First-principles data

Q: What does DFT (r2SCAN) give for Mg2AsPO7 [Cm]?
A: The arsenic 4s occupation number per atom is 0.5, the normalized first moment of the occupied As 4s projected density of states about the VBM is -8.86 eV, the arsenic 4p occupation number per atom is 1.2, the normalized first moment of the occupied As 4p projected density of states about the VBM is -5.19 eV, the phosphorus 3p occupation number per atom is 1.1 and the normalized first moment of the occupied P 3p projected density of states about the VBM is -5.04 eV.

Task: estimate the r2SCAN+U+rVV10 result for PtNiF2 [No. 166].
Answer: average volume per atom 14 Å^3/atom

Q: What does DFT (r2SCAN) give for CuPaSi [No. 194]?
A: The formation energy from the elements is -0.5 eV atom⁻¹.

Q: What does DFT (r2SCAN) give for La2Pt3AuGa4 [P-4m2]?
A: The average volume per atom is 20 Å^3/atom.

Task: estimate the DFT (r2SCAN) result for Fe2V4Hf3 [No. 2].
Answer: average volume per atom 16 Å^3/atom

Task: estimate the r2SCAN+rVV10 shifted to the HSE06 gap result for Sn3SrCs4Se9 [No. 146].
Answer: refractive index at 589 nm (E ⊥ c) 2.48 and n (E ∥ c, λ = 589 nm) 2.42

Q: What does r2SCAN+rVV10 give for ordered PbBr1.5Cl0.5 [No. 156]?
A: The average volume per atom is 34 Å^3/atom.

Task: estimate the r2SCAN+U result for A-phase VO2 [No. 130].
Answer: incompressibility 162 GPa
As measured, VO2 (monoclinic M1, P21/c) has a bulk modulus of 194 GPa (single crystal, 300 K, single-crystal XRD equation of state).

Q: What does DFT (r2SCAN) give for RuRh2Pt [I-4m2]?
A: The first-neighbor distance r(Rh–Pt) is 2.70 Å and the first-neighbor distance r(Ru–Rh) is 2.70 Å.

Q: What does DFT (r2SCAN) give for Mn4TaSc [No. 160]?
A: The Fermi-level density of states g(EF) in the presence of SOC is 0.56 per eV per atom and the cohesive energy Ec including the spin-orbit interaction is 4.11 eV atom⁻¹.

Q: What does DFT (r2SCAN) give for NbAs [P63/mmc]?
A: The imaginary dielectric function ε2 (interband only) at 0.5 eV is 55, the imaginary dielectric function ε2 (interband only) at 0.75 eV is 46, the imaginary dielectric function ε2 (interband only) at 1 eV is 42, the imaginary dielectric function ε2 (interband only) at 1.25 eV is 43, the imaginary dielectric function ε2 (interband only) at 1.5 eV is 37 and the imaginary dielectric function ε2 (interband only) at 2 eV is 18.

Q: What does DFT (r2SCAN) give for Zn11CoY [No. 12]?
A: The yttrium 4d occupation number per atom is 3.0, the EF-referenced center of mass of the occupied Y 4d partial DOS is -2.23 eV, the cobalt 3d occupation number per atom is 8.1, the EF-referenced center of mass of the occupied Co 3d partial DOS is -1.95 eV, the zinc 3d occupation number per atom is 10 and the EF-referenced center of mass of the occupied Zn 3d partial DOS is -7.72 eV.